Computed values

As measured, unstrained CaSnO3 (Pnma) has an optical gap of 4.44 eV (at an unstated temperature).
Task: estimate the HSE result for cubic calcium tin oxide (CaSnO3) (space group Pm-3m) (on the lattice of CaTiO3).
Answer: calculated bandgap energy 5.03 eV

Q: What does LDA give for orthorhombic molybdenum oxide (MoO3) (space group Ama2) (on the lattice of CrO3) (remark: doubtful)?
A: The harmonic mean of the directional hole effective masses is 2.037 m0.

Task: estimate the MACE-MPA-0 (machine-learned potential) result for tetragonal magnesium cadmium zinc oxide (Mg2CdZnO4) (space group P4mm).
Answer: cell volume per atom 11.1 Å³/atom

Q: What does GGA-PBEsol give for tetragonal manganese ruthenium platinum nitride (Mn6RuPtN2) (space group P4/mmm) (+0.75% biaxial strain in the (001) plane) (remark: doubtful)?
A: The unit-cell parameter a is 3.811 Å, the c lattice constant is 7.630 Å, the density is 9.797 g/cc, the mean nearest-neighbour distance is 2.054 Å, the d_min(Mn–first shell) is 1.901 Å and the distance from manganese to the furthest atom in its first coordination sphere is 1.914 Å.

Task: estimate the GGA-PBEsol result for rhombohedral bismuth aluminum oxide (BiAlO3) (space group R3m).
Answer: calculated bandgap energy 2.46 eV

Task: estimate the PBE+D3(BJ) result for monoclinic ordered GaSe0.625S0.375 (space group Cm) (-3.6% biaxial strain in the (100) plane, other dimensions held).
Answer: total energy per atom referenced to zero strain 27.20 meV atom⁻¹ and average in-plane stress (tensile positive) -5.343 GPa

As measured, BiScO3 (C2) has a volume of 13.73 Å³/atom (diffraction).
Task: estimate the SevenNet-l3i5 (machine-learned potential) result for BiScO3 (space group R3c).
Answer: cell volume per atom 14.0 Å³/atom

Q: What does optB88-vdW give for an ultrathin sheet of CaH4ZnO4?
A: The IP is 4.73 eV.

Task: estimate the GGA-PBEsol result for monoclinic indium copper oxide (In3Cu5O4) (space group C2/m).
Answer: DOS within ~0.4 eV of EF 0.208 states/eV per atom

Task: estimate the LDA result for rhombohedral SiZr3O8 (space group R-3m) (remark: doubtful: it includes the strain energy of another functional's geometry).
Answer: ΔHf -3.55 eV atom⁻¹

In the lab, YNbO4 (C2/c) shows a volume of 12.22 Å³/atom (diffraction).
Q: What does r²SCAN give for monoclinic yttrium niobium oxide (YNbO4) (space group P21/c)?
A: The cell volume per atom is 13.1 Å³/atom.

Task: estimate the SevenNet-l3i5+D3(BJ) (machine-learned potential) result for Sc3Ga2AlN6 (space group Cm).
Answer: B0 206 GPa

Task: estimate the GGA-PBEsol result for CdAl2Se2Te2 (space group C2) (-3% biaxial strain in the (001) plane).
Answer: cell volume per atom 27.5 Å³/atom

Task: estimate the GGA-PBE result for trigonal Ga3PAs2 (space group P3m1).
Answer: unit-cell parameter a 4.005 Å, c lattice constant 9.815 Å, density 4.750 g/cc and mean nearest-neighbour distance 2.434 Å

Task: estimate the HSE06@PBE result for rhombohedral AlBAs2 (space group R3m).
Answer: calculated minimum direct band gap 1.199 eV

Q: What does r²SCAN+D4 give for cubic CdRbF3?
A: The static εr is 11.6.

Task: estimate the GGA-PBEsol result for trigonal hafnium tungsten carbide (HfWC) (space group P3m1).
Answer: DOS within ~0.2 eV of EF 0.363 states/eV per atom, average vF 2.261 10⁵ m/s, Hill shear modulus 114.7 GPa, polycrystalline Young's modulus (Hill) 298.1 GPa, elastic tensor component C11 438.3 GPa and elastic tensor component C12 161.0 GPa

Task: estimate the r²SCAN+D3(BJ)-ATM result for monoclinic ordered WSe1.25Te0.75 (space group Pm).
Answer: cell volume per atom 22.8 Å³/atom

Task: estimate the GGA-PBEsol result for an ultrathin sheet of GeSb2SeTe3.
Answer: calculated minimum direct band gap 0.767 eV

Task: estimate the rVV10 result for orthorhombic AlBN2 (space group Amm2) (at 1.5 GPa).
Answer: cell volume per atom 11.0 Å³/atom

Q: What does GGA-PBEsol give for trigonal scandium copper gallium oxide (ScCu2GaO4) (space group P312)?
A: The unit-cell parameter a is 5.357 Å, the c lattice constant is 11.39 Å, the density is 5.382 g/cc, the mean nearest-neighbour distance is 1.886 Å, the d_min(O–first shell) is 1.827 Å and the distance from oxygen to the furthest atom in its first coordination sphere is 2.121 Å.

Q: What does PET-OMat-S (machine-learned potential) give for AuCu2Sn3 (space group P-3m1)?
A: The ΔHf is -0.09 eV atom⁻¹.

As measured, unstrained SiC (4H, P63mc) has a static permittivity of 9.66 (300 K).
Task: estimate the GGA-PBE result for 4H-SiC (+1.6% biaxial strain in the (0001) plane).
Answer: static εr 10.7

Task: estimate the vdW-DF-cx result for hexagonal V3Cu2S6Te (space group P-62m) (remark: without LO-TO splitting).
Answer: highest-frequency Γ mode without LO–TO splitting 494 1/cm

Task: estimate the GGA-PBE result for an ultrathin sheet of W3S4Se2 (remark: doubtful).
Answer: electron affinity χ 3.50 eV

Task: estimate the GGA-PBE result for Ta2V3Si (space group P63/mmc) (+1.5% biaxial strain in the (0001) plane).
Answer: DOS within ~0.4 eV of EF 1.077 states/eV per atom, total energy per atom referenced to zero strain 6.021 meV atom⁻¹ and average in-plane stress (tensile positive) 3.951 GPa

Task: estimate the WC result for Zr2AlC MAX phase (space group P63/mmc) (-3% biaxial strain in the (0001) plane).
Answer: DOS within ~0.2 eV of EF 0.408 states/eV per atom

Q: What does GGA-PBE give for cubic ordered Mg0.75Zn0.25O (space group Pm-3m)?
A: The cell volume per atom is 9.9 Å³/atom.

Q: What does PBE+D3(BJ) give for CdSnO2 (space group P4/nmm) (on the lattice of MgSnO2)?
A: The calculated minimum direct band gap is 0.860 eV.

Task: estimate the PET-MAD-S 1.6 (machine-learned potential) result for Y3Sc4GaN8 (space group Pmmm) (+1% uniaxial strain along [100]).
Answer: total energy per atom referenced to zero strain 1.195 meV atom⁻¹ and uniaxial normal stress (compression negative) 3.043 GPa

Q: What does GGA-PBEsol give for monoclinic titanium tantalum niobium silicide (Ti2TaNbSi8) (space group Cm)?
A: The unit-cell parameter a is 7.051 Å, the b lattice parameter is 7.161 Å, the c lattice constant is 7.001 Å, the density is 5.770 g/cc, the mean nearest-neighbour distance is 2.503 Å and the angle β between the conventional lattice vectors a and c is 104.6 deg.

Q: What does GGA-PBE give for Pb4ZnS4Se (space group Cm)?
A: The calculated minimum direct band gap is 1.239 eV.